Calculated properties

With r2SCAN, we obtain for Ca₂AgGe [P4/mmm] a ħω_p of 5.20 eV, a root-mean-square Fermi velocity of 8.40 ×10⁵ m/s, a figure of merit ρ_0λ of 16.0 ×10⁻¹⁶ Ω m², a smallest intraband plasma frequency of 2.54 eV, a largest principal value of ω_p of 6.12 eV and a ρ_0λ along the best axis of 11.6 ×10⁻¹⁶ Ω m². Calculations on MgNi2Al9 [I41/amd] with r2SCAN yield a ħω_p of 3.77 eV, a root-mean-square Fermi velocity of 6.05 ×10⁵ m/s, a figure of merit ρ_0λ of 22.2 ×10⁻¹⁶ Ω m², a smallest intraband plasma frequency of 3.64 eV, a largest principal value of ω_p of 3.83 eV and a ρ_0λ along the best axis of 21.6 ×10⁻¹⁶ Ω m². With r2SCAN+rVV10, we obtain for CaY4Sb5 [Immm] a ħω_p of 2.58 eV, a root-mean-square Fermi velocity of 5.48 ×10⁵ m/s, a figure of merit ρ_0λ of 42.6 ×10⁻¹⁶ Ω m², a smallest intraband plasma frequency of 2.06 eV, a largest principal value of ω_p of 2.83 eV and a ρ_0λ along the best axis of 36.4 ×10⁻¹⁶ Ω m². Calculations on Zr₃WMn₈ [P1] with r2SCAN yield a ħω_p of 1.40 eV, a root-mean-square Fermi velocity of 1.15 ×10⁵ m/s, a figure of merit ρ_0λ of 31.1 ×10⁻¹⁶ Ω m², a smallest intraband plasma frequency of 1.27 eV, a largest principal value of ω_p of 1.59 eV and a ρ_0λ along the best axis of 25.2 ×10⁻¹⁶ Ω m². With r2SCAN, we obtain for BaTaS₃ [Pnma] a ħω_p of 4.19 eV, a root-mean-square Fermi velocity of 7.67 ×10⁵ m/s, a figure of merit ρ_0λ of 21.5 ×10⁻¹⁶ Ω m², a smallest intraband plasma frequency of 4.18 eV, a largest principal value of ω_p of 4.21 eV and a ρ_0λ along the best axis of 21.3 ×10⁻¹⁶ Ω m². Calculations on Ag₄Au₃Zn [Immm] with r2SCAN yield a ħω_p of 8.23 eV, a root-mean-square Fermi velocity of 12.8 ×10⁵ m/s, a figure of merit ρ_0λ of 9.47 ×10⁻¹⁶ Ω m², a smallest intraband plasma frequency of 7.82 eV, a largest principal value of ω_p of 8.58 eV and a ρ_0λ along the best axis of 8.73 ×10⁻¹⁶ Ω m². Calculations on TaNi₂Te₂ [Pnma] with r2SCAN+rVV10 yield a ħω_p of 2.81 eV, a root-mean-square Fermi velocity of 3.56 ×10⁵ m/s, a figure of merit ρ_0λ of 23.6 ×10⁻¹⁶ Ω m², a smallest intraband plasma frequency of 0.56 eV, a largest principal value of ω_p of 3.65 eV and a ρ_0λ along the best axis of 14.1 ×10⁻¹⁶ Ω m². With r2SCAN, we obtain for La₃Rh₂ [R-3c] a ħω_p of 2.45 eV, a root-mean-square Fermi velocity of 3.60 ×10⁵ m/s, a figure of merit ρ_0λ of 32.0 ×10⁻¹⁶ Ω m², a smallest intraband plasma frequency of 2.29 eV, a largest principal value of ω_p of 2.75 eV and a ρ_0λ along the best axis of 25.9 ×10⁻¹⁶ Ω m². With r2SCAN, we obtain for MgNb₄Ir₅ [P4/mmm] a ħω_p of 6.40 eV, a root-mean-square Fermi velocity of 5.74 ×10⁵ m/s, a figure of merit ρ_0λ of 7.49 ×10⁻¹⁶ Ω m², a smallest intraband plasma frequency of 5.20 eV, a largest principal value of ω_p of 6.92 eV and a ρ_0λ along the best axis of 6.26 ×10⁻¹⁶ Ω m². Calculations on face-centered tetragonal In with r2SCAN yield a ħω_p of 10.59 eV, a root-mean-square Fermi velocity of 16.7 ×10⁵ m/s, a figure of merit ρ_0λ of 7.53 ×10⁻¹⁶ Ω m², a smallest intraband plasma frequency of 10.42 eV, a largest principal value of ω_p of 10.92 eV and a ρ_0λ along the best axis of 6.99 ×10⁻¹⁶ Ω m². Experimentally, In (I4/mmm) has a plasma energy of 10.9 eV (unrestricted Drude plus two-Lorentz fit). Calculations on Y₂Cu₇In₃ [P2/m] with r2SCAN yield a ħω_p of 4.87 eV, a root-mean-square Fermi velocity of 6.07 ×10⁵ m/s, a figure of merit ρ_0λ of 13.5 ×10⁻¹⁶ Ω m², a smallest intraband plasma frequency of 4.29 eV, a largest principal value of ω_p of 5.58 eV and a ρ_0λ along the best axis of 10.2 ×10⁻¹⁶ Ω m². With r2SCAN, we obtain for Ba2AgAu2 [C2/m] a ħω_p of 2.81 eV, a root-mean-square Fermi velocity of 4.12 ×10⁵ m/s, a figure of merit ρ_0λ of 30.2 ×10⁻¹⁶ Ω m², a smallest intraband plasma frequency of 2.39 eV, a largest principal value of ω_p of 3.23 eV and a ρ_0λ along the best axis of 25.4 ×10⁻¹⁶ Ω m². With r2SCAN, we obtain for Fe₂Ni₉Sn [P4/mmm] a ħω_p of 4.30 eV, a root-mean-square Fermi velocity of 3.92 ×10⁵ m/s, a figure of merit ρ_0λ of 14.9 ×10⁻¹⁶ Ω m², a smallest intraband plasma frequency of 3.78 eV, a largest principal value of ω_p of 4.53 eV and a ρ_0λ along the best axis of 13.2 ×10⁻¹⁶ Ω m². Calculations on Sc₆Mn₂Zn [Immm] with r2SCAN yield a ħω_p of 1.40 eV, a root-mean-square Fermi velocity of 1.32 ×10⁵ m/s, a figure of merit ρ_0λ of 36.7 ×10⁻¹⁶ Ω m², a smallest intraband plasma frequency of 1.27 eV, a largest principal value of ω_p of 1.52 eV and a ρ_0λ along the best axis of 32.0 ×10⁻¹⁶ Ω m². With r2SCAN, we obtain for Sr₂MgGa₄Sn₃ [P-4m2] a ħω_p of 4.65 eV, a root-mean-square Fermi velocity of 8.44 ×10⁵ m/s, a figure of merit ρ_0λ of 20.8 ×10⁻¹⁶ Ω m², a smallest intraband plasma frequency of 1.80 eV, a largest principal value of ω_p of 5.55 eV and a ρ_0λ along the best axis of 15.1 ×10⁻¹⁶ Ω m². Calculations on Co2Ni6Rh [C2/m] with r2SCAN yield a ħω_p of 5.58 eV, a root-mean-square Fermi velocity of 3.70 ×10⁵ m/s, a figure of merit ρ_0λ of 8.12 ×10⁻¹⁶ Ω m², a smallest intraband plasma frequency of 5.38 eV, a largest principal value of ω_p of 5.86 eV and a ρ_0λ along the best axis of 7.58 ×10⁻¹⁶ Ω m². With r2SCAN, we obtain for AgZn₈Ga₅ [I-4] a ħω_p of 4.36 eV, a root-mean-square Fermi velocity of 6.72 ×10⁵ m/s, a figure of merit ρ_0λ of 19.0 ×10⁻¹⁶ Ω m², a smallest intraband plasma frequency of 4.24 eV, a largest principal value of ω_p of 4.42 eV and a ρ_0λ along the best axis of 19.0 ×10⁻¹⁶ Ω m². With r2SCAN, we obtain for Y2TaPt3Si4 [P-4m2] a ħω_p of 3.28 eV, a root-mean-square Fermi velocity of 4.14 ×10⁵ m/s, a figure of merit ρ_0λ of 24.6 ×10⁻¹⁶ Ω m², a smallest intraband plasma frequency of 1.60 eV, a largest principal value of ω_p of 3.85 eV and a ρ_0λ along the best axis of 18.9 ×10⁻¹⁶ Ω m². Calculations on GdCo₉Si₄ [I4/mcm] with r2SCAN yield a ħω_p of 2.31 eV, a root-mean-square Fermi velocity of 2.74 ×10⁵ m/s, a figure of merit ρ_0λ of 28.9 ×10⁻¹⁶ Ω m², a smallest intraband plasma frequency of 2.23 eV, a largest principal value of ω_p of 2.48 eV and a ρ_0λ along the best axis of 25.8 ×10⁻¹⁶ Ω m². With r2SCAN, we obtain for CaPd₃PtB [P6/mmm] a ħω_p of 4.02 eV, a root-mean-square Fermi velocity of 5.68 ×10⁵ m/s, a figure of merit ρ_0λ of 18.2 ×10⁻¹⁶ Ω m², a smallest intraband plasma frequency of 3.54 eV, a largest principal value of ω_p of 4.83 eV and a ρ_0λ along the best axis of 13.1 ×10⁻¹⁶ Ω m². With r2SCAN, we obtain for Y₂Ga₂Al [P4/mbm] a ħω_p of 3.61 eV, a root-mean-square Fermi velocity of 4.64 ×10⁵ m/s, a figure of merit ρ_0λ of 18.5 ×10⁻¹⁶ Ω m², a smallest intraband plasma frequency of 3.48 eV, a largest principal value of ω_p of 3.67 eV and a ρ_0λ along the best axis of 18.2 ×10⁻¹⁶ Ω m². Calculations on Sc₄SeS₃ [P6₃/mmc] with r2SCAN yield a ħω_p of 2.94 eV, a root-mean-square Fermi velocity of 3.87 ×10⁵ m/s, a figure of merit ρ_0λ of 23.9 ×10⁻¹⁶ Ω m², a smallest intraband plasma frequency of 2.18 eV, a largest principal value of ω_p of 3.26 eV and a ρ_0λ along the best axis of 20.6 ×10⁻¹⁶ Ω m². Calculations on Sc₂Ni₃In₅ [Cmc2₁] with r2SCAN yield a ħω_p of 3.41 eV, a root-mean-square Fermi velocity of 4.06 ×10⁵ m/s, a figure of merit ρ_0λ of 18.0 ×10⁻¹⁶ Ω m², a smallest intraband plasma frequency of 2.06 eV, a largest principal value of ω_p of 4.70 eV and a ρ_0λ along the best axis of 9.67 ×10⁻¹⁶ Ω m². Calculations on Zr3NiRhPdAl3 [P-6] with r2SCAN yield a ħω_p of 2.96 eV, a root-mean-square Fermi velocity of 4.02 ×10⁵ m/s, a figure of merit ρ_0λ of 26.0 ×10⁻¹⁶ Ω m², a smallest intraband plasma frequency of 1.18 eV, a largest principal value of ω_p of 4.84 eV and a ρ_0λ along the best axis of 10.3 ×10⁻¹⁶ Ω m². With r2SCAN, we obtain for Y₃Mg₃PdCuAg [P-6] a ħω_p of 3.75 eV, a root-mean-square Fermi velocity of 3.81 ×10⁵ m/s, a figure of merit ρ_0λ of 14.7 ×10⁻¹⁶ Ω m², a smallest intraband plasma frequency of 2.92 eV, a largest principal value of ω_p of 5.01 eV and a ρ_0λ along the best axis of 8.26 ×10⁻¹⁶ Ω m². Calculations on NiBO₃ [R-3c] with r2SCAN+U yield a ħω_p of 2.15 eV, a root-mean-square Fermi velocity of 2.72 ×10⁵ m/s, a figure of merit ρ_0λ of 30.9 ×10⁻¹⁶ Ω m², a smallest intraband plasma frequency of 2.13 eV, a largest principal value of ω_p of 2.19 eV and a ρ_0λ along the best axis of 30.7 ×10⁻¹⁶ Ω m². With r2SCAN, we obtain for Ti₅NbIn₄ [P4/mmm] a ħω_p of 2.65 eV, a root-mean-square Fermi velocity of 2.89 ×10⁵ m/s, a figure of merit ρ_0λ of 22.7 ×10⁻¹⁶ Ω m², a smallest intraband plasma frequency of 0.85 eV, a largest principal value of ω_p of 3.19 eV and a ρ_0λ along the best axis of 15.8 ×10⁻¹⁶ Ω m². With r2SCAN, we obtain for Fe₂Ga₃ [P-3m1] a ħω_p of 3.82 eV, a root-mean-square Fermi velocity of 5.28 ×10⁵ m/s, a figure of merit ρ_0λ of 18.2 ×10⁻¹⁶ Ω m², a smallest intraband plasma frequency of 3.45 eV, a largest principal value of ω_p of 3.99 eV and a ρ_0λ along the best axis of 16.3 ×10⁻¹⁶ Ω m². Calculations on CaMgAu₂ [R-3m] with r2SCAN yield a ħω_p of 6.29 eV, a root-mean-square Fermi velocity of 8.88 ×10⁵ m/s, a figure of merit ρ_0λ of 11.7 ×10⁻¹⁶ Ω m², a smallest intraband plasma frequency of 4.75 eV, a largest principal value of ω_p of 6.93 eV and a ρ_0λ along the best axis of 9.97 ×10⁻¹⁶ Ω m². With r2SCAN, we obtain for Pd9CuAl2 [P4/mmm] a ħω_p of 4.33 eV, a root-mean-square Fermi velocity of 3.43 ×10⁵ m/s, a figure of merit ρ_0λ of 10.6 ×10⁻¹⁶ Ω m², a smallest intraband plasma frequency of 3.96 eV, a largest principal value of ω_p of 4.50 eV and a ρ_0λ along the best axis of 10.2 ×10⁻¹⁶ Ω m². Calculations on AcAmN₂ [R-3m] with r2SCAN yield a ħω_p of 2.47 eV, a root-mean-square Fermi velocity of 2.82 ×10⁵ m/s, a figure of merit ρ_0λ of 23.4 ×10⁻¹⁶ Ω m², a smallest intraband plasma frequency of 1.54 eV, a largest principal value of ω_p of 2.82 eV and a ρ_0λ along the best axis of 17.7 ×10⁻¹⁶ Ω m². Calculations on Tc₂O₅ [C2/c] with r2SCAN yield a ħω_p of 1.99 eV, a root-mean-square Fermi velocity of 1.84 ×10⁵ m/s, a figure of merit ρ_0λ of 26.2 ×10⁻¹⁶ Ω m², a smallest intraband plasma frequency of 1.21 eV, a largest principal value of ω_p of 2.62 eV and a ρ_0λ along the best axis of 16.9 ×10⁻¹⁶ Ω m².